Calculated properties

## cubic strontium tin oxide, external pressure of 16 GPa
DFT (PBEsol) results
remark: doubtful
hole eff. mass (directional harmonic avg.): 0.928 m_e

## Zr6CB5 (space group C2/m)
SevenNet-l3i5 (machine-learned potential) results
minimum optical phonon frequency ω_min at the Γ point (imaginary modes negative): 157.8 cm-1

## KTaO3 (potassium tantalum oxide) (space group Pm-3m)
SevenNet-l3i5 (machine-learned potential) results
V/N: 13.1 Å³/atom
experimental value: volume = 12.69 Å³/atom (298 K, diffraction)

## AlBSb2, sheet
PBE0@PBE results
ionization energy: 5.39 eV